First-principles data

monoclinic CuO4P [C2/c]; r2SCAN+rVV10; volume per atom: 12.0 Å3/atom
orthorhombic Gd2MoO6 [P212121]; r²SCAN; volume per atom: 13.4 Å3/atom
tetragonal Ge2O6Ti [P42/mnm]; HSEsol; volume per atom: 9.4 Å3/atom
orthorhombic CN4Si2 [Aea2]; r²SCAN; volume per atom: 13.2 Å3/atom
trigonal CrHoO6Te [P-31c]; r2SCAN+U+rVV10; volume per atom: 12.0 Å3/atom
hexagonal Fe6LuSn6 [P6/mmm]; r²SCAN; volume per atom: 17.3 Å3/atom
orthorhombic Ag5Pd3 [Cmmm]; rev-vdW-DF2; volume per atom: 16.3 Å3/atom
rhombohedral ordered Mg0.5Cd0.5Te [R3m]; r2SCAN+rVV10; volume per atom: 34.0 Å3/atom
orthorhombic CuK2S4V [Fddd]; r²SCAN; volume per atom: 24.7 Å3/atom
monoclinic O9ScV3 [P21/m]; HSE; volume per atom: 11.5 Å3/atom
orthorhombic CaInNO [Pca21]; HSE; volume per atom: 16.6 Å3/atom
Ca2Cu(PO4)2 [C2/m]; r2SCAN+U+rVV10; volume per atom: 12.6 Å3/atom
hexagonal GaSc7Y8 [P-6m2]; r²SCAN; volume per atom: 28.2 Å3/atom
monoclinic Mn2O8Ti3 [C2/m]; r2SCAN+U; volume per atom: 11.3 Å3/atom
tetragonal Ca2CdS4Zn [I-42m]; r²SCAN; volume per atom: 26.3 Å3/atom
CPbTi2 MAX phase; r²SCAN; volume per atom: 15.6 Å3/atom
monoclinic Al2B2Mn3 [P2/m]; r²SCAN; volume per atom: 10.8 Å3/atom
orthorhombic BiCY3 [Cmmm]; r²SCAN; volume per atom: 24.3 Å3/atom
monoclinic Be2MgTe3 [Cc]; r²SCAN; volume per atom: 26.0 Å3/atom
monoclinic P3SbSn2Zn2 [C2]; r²SCAN; volume per atom: 24.6 Å3/atom
orthorhombic NbRh2 [Cmmm]; r²SCAN; volume per atom: 14.9 Å3/atom
monoclinic ClO4Sb3 [P2/c]; r2SCAN+rVV10; volume per atom: 17.8 Å3/atom
SnSe2 [P21/c]; HSE06+D3; volume per atom: 29.7 Å3/atom; vs expt.: SnSe2 (P-3m1): volume = 25.64 Å³/atom (diffraction)
rhombohedral InO6RhSr3 [R-3c]; r2SCAN+rVV10; volume per atom: 13.7 Å3/atom
FeCo4Ni7 [P4/mmm]; r²SCAN; volume per atom: 10.7 Å3/atom
trigonal Bi4CdSe7 [P-3m1]; r2SCAN+rVV10; volume per atom: 28.0 Å3/atom
monoclinic Cu2HgSe2SiTe2 [C2]; r2SCAN+rVV10; volume per atom: 24.8 Å3/atom
tetragonal CuMnRbS2 [I-4m2]; r²SCAN; volume per atom: 21.4 Å3/atom
Sc5Sn4 [Cmce]; r²SCAN; volume per atom: 24.1 Å3/atom
thortveitite-type indium pyrosilicate; r²SCAN; volume per atom: 12.0 Å3/atom; vs expt.: volume = 11.89 Å³/atom (300 K, diffraction)
Cu2HfIn [Fm-3m]; r²SCAN; volume per atom: 15.9 Å3/atom
Ag2ZnGeS4 [Pc]; r²SCAN; volume per atom: 21.6 Å3/atom